[AM05] Ca4 O3 (P-43m): volume per atom = 20.9 Å^3/atom
[DFT-HSE06] Al1 Au2 Ti1 (Fm-3m): volume per atom = 16.4 Å^3/atom
[MACE-MPA-0 (machine-learned potential)] Hf1 O2 Sc2 (Immm): volume per atom = 13.8 Å^3/atom
[DFT-r2SCAN] Cu3 Rb1 S2 (C2/m): volume per atom = 18.6 Å^3/atom
[vdW-DF3-opt1] Pt1 Si3 Ti4 (Cmmm): volume per atom = 14.4 Å^3/atom
[rVV10] h-gallium monotelluride: volume per atom = 31.4 Å^3/atom; vs experimental value: GaTe (C2/m): volume = 29.94 Å³/atom (diffraction)
[SCAN0] cubic indium mononitride, +0.8% biaxial strain in the (001) plane: volume per atom = 15.3 Å^3/atom; vs experimental value: unstrained InN (P63mc): volume = 15.39 Å³/atom (diffraction)
[DFT-PBEsol] Ba2SrZr3O9 (P3m1): volume per atom = 14.4 Å^3/atom
[DFT-HSE06] VNbWC3 (I4mm): volume per atom = 10.1 Å^3/atom
[HSE06+D3] bismuth selenide bromide (BiSeBr) (P6_3mc): volume per atom = 32.3 Å^3/atom
[vdW-DF3-opt2] YAlO2S (P4mm): volume per atom = 14.7 Å^3/atom
[DFT-r2SCAN] B3 C1 Nb2 Zr2 (Cmmm): volume per atom = 13.0 Å^3/atom